xenotime yttrium(III) phosphate, +2.25% shear deformation between [100] and [001] | r²SCAN (remark: without LO-TO splitting) | ω_max(Γ) 1058 cm^-1 [observed: unstrained YPO4 (I41/amd): highest zone-centre phonon 1058 cm⁻¹ (Raman)]